DFT results

Task: estimate the DFT-PBEsol result for hexagonal Pd2Ge.
Answer: unit cell dimension a 6.714 angstrom and unit-cell edge length c 3.389 angstrom
Experimentally, it has a = 6.712, c = 3.408 Å (Fe2P type).

Q: What does revPBE give for γ′-AlNi3 (space group No. 221)?
A: The net magnetization is 0.19 μB/atom.
Experimentally, AlNi3 (Pm-3m) has a saturation moment per atom of 0.0563 μB (magnetization measurement).

Q: What does r2SCANh give for corundum-type Nb2Mg4O9?
A: The volume is 10.7 Å3/atom.
Experimentally, it has a volume of 10.79 Å³/atom (diffraction).

Q: What does vdW-DF3-opt2 give for diopside (CaMgSi2O6) (space group C2/c)?
A: The unit cell dimension a is 9.782 angstrom, the b-axis lattice constant is 8.894 angstrom, the unit-cell edge length c is 5.266 angstrom and the angle between the a and c axes is 105.63 deg.
In experiments on it, a = 9.743, b = 8.923, c = 5.251 Å (on the paper's own axes).

Task: estimate the PBE0 result for skutterudite CoAs3.
Answer: compression modulus 126 GPa
Measurements on CoAs3 (Im-3) find a bulk modulus of 101 GPa (skutterudite).

Task: estimate the revTPSS result for tetragonal GaTlTe2 (space group No. 140).
Answer: volume 30.2 Å3/atom
Experimentally, it has a volume of 30.48 Å³/atom (diffraction).

Q: What does BLYP give for ilmenite BiNaO3?
A: The unit cell dimension a is 5.741 angstrom and the unit-cell edge length c is 16.438 angstrom.
As measured, it has a = 5.567, c = 15.989 Å (ilmenite, powder neutron diffraction).

Q: What does r2SCAN+D3 give for tetragonal FeCuS2 (space group No. 122) (remark: D3 may have made this false)?
A: The Fe spin moment is 3.33 μ_B.
Measurements on it find an ordered moment of 3.85 μB (chalcopyrite, tetragonal, for Fe, powder neutron diffraction).